wurtzite BP, uniaxially strained by -3.6% along [0001] | GW (G₀W₀@r²SCAN) | calculated lowest direct bandgap: 3.511 eV; vs lab value: BP (F-43m): smallest direct gap = 4.25 eV (film, photo- and electroreflectance)
3R-CuGaO2 | r²SCAN50 | calculated lowest direct bandgap: 7.694 eV; vs lab value: CuGaO2 (Pna21): band gap = 1.47 eV (powder, diffuse reflectance absorption edge)
barium hafnium sulfide (Ba2HfS4) (I4/mmm, #139) | PBE0 | calculated lowest direct bandgap: 2.357 eV
Al3PAs2 (P3m1) | DD-r²SCANH | calculated lowest direct bandgap: 3.292 eV
InGaN2 (R3m) | SCAN | calculated lowest direct bandgap: 0.443 eV; vs lab value: In0.5Ga0.5N (alloy, wurtzite, P63mc): band gap = 1.75 eV (film, 295 K, optical absorption)
strontium bismuth oxide (SrBi2O6) (P-31m, #162), under 9 GPa | HSE06 | calculated lowest direct bandgap: 3.137 eV
ZrGe2O6 (P-31m, #162) | LDA (VWN) | calculated lowest direct bandgap: 3.626 eV
CdZn3Se3Te (Cm, #8), uniaxially strained by +3% along [001] | HSE06 | calculated lowest direct bandgap: 1.160 eV | strain energy per atom: 4.279 meV atom⁻¹ | stress along the uniaxial loading direction (positive for tension): 1.770 GPa
MgGeP2O8 (C2/m) | PBEsol | calculated lowest direct bandgap: 3.535 eV
Al2TeS4 (C2/m, #12) | RS-DDH+SOC | calculated lowest direct bandgap: 2.845 eV
magnesium cadmium zinc telluride (MgCdZn3Te5) (Imm2, #44) | PBEsol | calculated lowest direct bandgap: 1.202 eV
GaBNP (Pmc21, #26), uniaxially strained by -1.2% along [100] | GW (G₀W₀@r²SCAN) | calculated lowest direct bandgap: 1.612 eV
La2CuSbS5 (Ima2, #46) | HSE06 | calculated lowest direct bandgap: 2.596 eV; vs lab value: band gap = 2.06 eV
CaIn2S3O (Cm, #8), in the unit cell of CaBi2S3O | WC | calculated lowest direct bandgap: 1.310 eV
Zn2SiO4 (I-42m, #121) | PBEsol | calculated lowest direct bandgap: 3.171 eV; vs lab value: Zn2SiO4 (willemite, R-3): band gap = 5.4 eV
SnSeS4 (P2/m, #10) | DD-RSH-CAM | calculated lowest direct bandgap: 2.097 eV
cadmium magnesium zinc oxide (Cd2MgZn3O6) (P1, #1) | HSE06 | calculated lowest direct bandgap: 2.077 eV
Sn2SiS2Se4 (P3m1), on the lattice of Sn2GeS2Se4 | LDA | calculated lowest direct bandgap: 0.492 eV
Ba2LaO3F (P4/nmm, #129) | HSEsol | calculated lowest direct bandgap: 3.824 eV | hole effective mass (harmonic mean over directions): 1.139 m_0
lead cadmium sulfide (Pb2CdS3) (P-3m1, #164) | WC | calculated lowest direct bandgap: 0.712 eV
sodium lithium antimonide (Na2LiSb) (F-43m, #216) | HSE06 | calculated lowest direct bandgap: 1.613 eV
zinc-blende ZnO | HSE06 | calculated lowest direct bandgap: 2.386 eV; vs lab value: band gap = 3.27 eV (zinc blende)
CsVOBrCl3 (P1, #1), ε_biax = -1% in the (100) plane | HSE06 | calculated lowest direct bandgap: 2.154 eV
potassium thallium tantalum oxide (KTl2TaO4) (Cm, #8) | HSE06 | calculated lowest direct bandgap: 4.262 eV
AlSc2In2N5 (Imm2) | HSE06 | calculated lowest direct bandgap: 2.740 eV
Bi2O2Se (I4/mmm, #139), +1.5% shear, axes [001] and [110] | HSE06 | calculated lowest direct bandgap: 2.186 eV | strain energy per atom: 0.141 meV atom⁻¹ | shearing stress: 0.173 GPa
TiSi3C4 (R3m) | vdW-DF-cx | calculated lowest direct bandgap: 1.561 eV
Hf2SnS4Se2 (P-3m1, #164), +1.8% shear, axes [0001] and [1-100] | HSE06+D3 | calculated lowest direct bandgap: 1.749 eV | strain energy per atom: 0.123 meV atom⁻¹ | shearing stress: 0.077 GPa
SiSe2 (Ibam, #72), under 8 GPa | revPBE0 | calculated lowest direct bandgap: 3.200 eV
Hg2CdSeTe2 (Cm, #8) | HSEsol | calculated lowest direct bandgap: 0.180 eV
Ti2PtNiGe2 (R3m), +2% uniaxial strain along [0001] | HSE06 | calculated lowest direct bandgap: 1.650 eV
vanadium fluoride (VF5) (Cc, #9) | r²SCAN+D3(BJ) | calculated lowest direct bandgap: 3.760 eV